Task: estimate the DFT-r2SCAN result for VBN2 in P63mc.
Answer: bulk elastic modulus 329 GPa

In the lab, Rb2HgO2 (I4/mmm) shows a volume of 24.39 Å³/atom (diffraction).
Q: What does DFT-r2SCAN give for Rb2HgO2 in I4/mmm?
A: The V/N is 24.4 A^3/atom.

Task: estimate the DFT-r2SCAN result for CoPd2Au4Zn5 in P4/mmm.
Answer: ΔH_f -0.27 eV per atom

Q: What does DFT-HSE06 give for CuZnGaSe2S in C222?
A: The net magnetic moment μ is 0.00 Bohr magnetons per atom.

Task: estimate the r2SCAN+rVV10 result for ZrC2O5 in P-1.
Answer: V/N 12.2 A^3/atom

Q: What does DFT-HSE06 give for Sr2CaH6 in Pnma?
A: The calculated bandgap energy is 4.08 eV.

Task: estimate the DFT-r2SCAN result for NaHgAs in Pnma.
Answer: net magnetic moment μ 0.00 Bohr magnetons per atom

In experiments on B2S3 (amorphous, vitreous), the density is 1.55 g/cm³. In experiments on B2S3 (phase not stated), the cohesive energy is 4.4 eV per atom (heats of formation).
Q: What does DFT-r2SCAN give for B2S3 in I213?
A: The ρ is 1.74 g/cm^3, the decomposition energy ΔE_d (compound minus competing phases) is 85 meV atom⁻¹ and the E_coh per atom is 4.66 eV per atom.

Q: What does diffusion Monte Carlo on cohesion (with LDA's fixed nodes, against r2SCAN) give for L-SbOF in Pnma?
A: The DMC correction to E_coh is 0.03 eV per atom.

Q: What does the learned potential PET-MAD, at its own relaxed structure and not DFT's give for Ag2ZrGa in Pnma?
A: The MLIP-relaxed volume is 18.21 A^3/atom, the MLFF-predicted E_form after MLFF relaxation is -0.154 eV per atom and the MLIP energy above competing phases (MLIP-relaxed structures) is 216 meV atom⁻¹.

Q: What does r2SCAN+rVV10 give for Si3As2Se3 in Cmc21?
A: The ΔH_f is -0.32 eV per atom.

Task: estimate the DFT-r2SCAN result for Ca2Si3S in R-3m.
Answer: decomposition energy ΔE_d (compound minus competing phases) 23 meV atom⁻¹, E_coh per atom 4.54 eV per atom and N(E_F) 0.06 per eV per atom

Task: estimate the r2SCAN+rVV10 result for ordered CuSn1.5Si0.5N2 in R-3m.
Answer: ρ 6.71 g/cm^3, decomposition energy ΔE_d (compound minus competing phases) 364 meV atom⁻¹, E_coh per atom 4.23 eV per atom and N(E_F) 0.28 per eV per atom

Q: What does r2SCAN+rVV10 give for InAlNbSe5 in P1?
A: The ΔH_f is -0.85 eV per atom.

Q: What does r2SCAN linear response give for CuTcO3 in Cc?
A: The magnon band width W_mag (linear-response method) is 154 meV, the Curie-Weiss temperature from linear response is -536 K, the spin-wave speed c from linear-response exchange parameters is 53.7 km/s and the Néel temperature in the mean-field approximation (linear response) is 533 K.

Q: What does DFT-r2SCAN give for Sc5MgSi in C2/c?
A: The ΔH_f is -0.20 eV per atom.

Q: What does r2SCAN+rVV10 give for SnC in P21/m?
A: The ΔH_f is 0.06 eV per atom.

Task: estimate the r2SCAN+U+rVV10 result for TlFeI3 in Pnma.
Answer: net magnetic moment μ 0.00 Bohr magnetons per atom

Q: What does r2SCAN+U give for MnOs2O6 in Pbcn?
A: The calculated E_g (direct) is 0.40 eV.

Q: What does DFT-r2SCAN give for FeRu3Al2 in P-3m1?
A: The ρ is 8.71 g/cm^3, the decomposition energy ΔE_d (compound minus competing phases) is 11 meV atom⁻¹, the E_coh per atom is 5.62 eV per atom and the N(E_F) is 0.73 per eV per atom.

Q: What does r2SCAN+rVV10 give for Mo5P3 in I4/mcm?
A: The net magnetic moment μ is 0.00 Bohr magnetons per atom.

In the lab, GeO2 (phase not stated) shows a formation enthalpy of -551 kJ/mol (298 K).
Task: estimate the DFT-r2SCAN result for GeO2 in I4/m.
Answer: ΔH_f -1.75 eV per atom

Q: What does DFT-r2SCAN give for ThZrNbSb in Cmcm?
A: The V/N is 25.0 A^3/atom.

Task: estimate the r2SCAN+DMFT at 600 K with a fixed double counting result for Mn2Al5 in P63/mmc (double counting: fixed, bands: r2scan, kelvin: 600).
Answer: percentage of magnetic-ion-derived states at the poorer edge of the DMFT gap E_g, reported as 0 if E_g is zero or set by a wide band 0.00 %

Q: What does diffusion Monte Carlo on cohesion (with LDA's fixed nodes, against r2SCAN) give for NaAl(CO3)2 in R-3?
A: The DMC correction to E_coh is -0.02 eV per atom.

Q: What does DFT-r2SCAN give for La3Au5Si2 in C2/m (spin-unpolarized)?
A: The ΔH_f is -0.82 eV per atom.

Q: What does DFT-r2SCAN give for TaIr2 in I41/amd?
A: The net magnetic moment μ is 0.00 Bohr magnetons per atom.

Task: estimate the r2SCAN+rVV10 result for NiHfTe4 in P21/m.
Answer: V/N 26.4 A^3/atom

Task: estimate the r2SCAN with spin-orbit coupling in second variation result for CrPoBr in P21/m.
Answer: r2SCAN orbital moment on the atom with the largest magnetic moment 0.043 μ_B

Experimentally, CrSi2 (P6222) has a shear modulus of 153.3 GPa (single crystal) and a Young's modulus of 354.6 GPa (single crystal).
Task: estimate the DFT-r2SCAN result for C40 CrSi2 in P6222.
Answer: modulus of rigidity 176.4 GPa and Young's modulus of elasticity 416 GPa

Q: What does r2SCAN+rVV10 give for Cu3As2 in R32?
A: The net magnetic moment μ is 0.00 Bohr magnetons per atom.

Q: What does DFT-r2SCAN give for Ba2NiIrO6 in R-3m (remark: the magnetic order is undecided)?
A: The maximum local magnetic moment is 1.76 μ_B, the saturation magnetisation μ_0M_s is 0.26 T and the E(lowest non-FM order) − E(FM) is -23 meV per magnetic atom.